Computed values

[DFT (PBEsol)] MgPt6Ga [P4/mmm]: volume = 15 Å³ per atom
[vdW-DF3-opt2] cubic Zn4OTe3 [#215]: volume = 23 Å³ per atom
[PET-OMat-S (machine-learned potential)] trigonal GaAl2PAs2 [#156], (0001) in-plane biaxial strain of +1.2%: volume = 23 Å³ per atom
[HSE06+D3] CaClI [C2/m], +3% uniaxial strain along [001]: volume = 36 Å³ per atom
[DFT (r2SCAN)] monoclinic Y2C3N6 [#12]: volume = 13 Å³ per atom
[DFT (PBEsol)] MgHgSe2 [P21/m]: volume = 24 Å³ per atom
[DFT (PBEsol)] Y6Co4NiPd [I4/mmm], -2.4% uniaxial strain along [100]: volume = 18 Å³ per atom
[DFT (r2SCAN)] cubic NbNiCd [#216]: volume = 18 Å³ per atom
[DFT (r2SCAN)] orthorhombic TaW3 [#71]: volume = 16 Å³ per atom
[DFT (PBEsol)] tetragonal ordered In0.5Ga0.5N [#115], at 5 GPa: volume = 13 Å³ per atom
[BLYP] rhombohedral MgZrN2 [#166]: volume = 12 Å³ per atom
[DFT (PBEsol)] rhombohedral ordered In0.5Ga0.5As0.25P0.75 [#160], at 2 GPa: volume = 23 Å³ per atom
[DFT-LDA] trigonal BaNiZnF6 [#149]: volume = 14 Å³ per atom
[DFT (PBEsol)] monoclinic BaPO3 [#12] (remark: doubtful: it relaxed to a cell whose proportions differ from the given one's by over 8%): volume = 13 Å³ per atom
[PET-MAD-S 1.6 (machine-learned potential)] tetragonal ordered Mg0.2Hg0.8Te [#119]: volume = 35 Å³ per atom
[SevenNet-0 (machine-learned potential)] tetragonal CaCdF4 [#141]: volume = 14 Å³ per atom
[DFT (PBEsol)] rhombohedral Ba3Lu4O9 [#146], (10-10) in-plane biaxial strain of +1.2%: volume = 16 Å³ per atom [experiment: unstrained Ba3Lu4O9 (R3): volume 16.24 Å³/atom (diffraction)]
[hybrid DFT (HSE06)] rhombohedral ZnSiAs2 [#160], at 3 GPa: volume = 21 Å³ per atom
[DFT (PBEsol)] rhombohedral ordered Mg0.5Zn0.5S0.5Se0.5 [#160]: volume = 22 Å³ per atom
[DFT (PBEsol)] antiperovskite Ca3SnO [Pm-3m]: volume = 22 Å³ per atom [experiment: volume 22.59 Å³/atom (diffraction)]
[rVV10] triclinic ordered SiSbTe0.5Se2.5 [#1], at 2 GPa: volume = 27 Å³ per atom
[OFR2] La3P2S [Immm]: volume = 26 Å³ per atom
[PET-MAD-S 1.6 (machine-learned potential)] MgAl2O4 spinel, uniaxial strain ε = +0.8% along [110]: volume = 9 Å³ per atom [experiment: unstrained MgAl2O4 (Fd-3m): volume 9.42 Å³/atom (diffraction)]
[DFT-LDA] tetragonal Mg2AgGaTe4 [#121]: volume = 31 Å³ per atom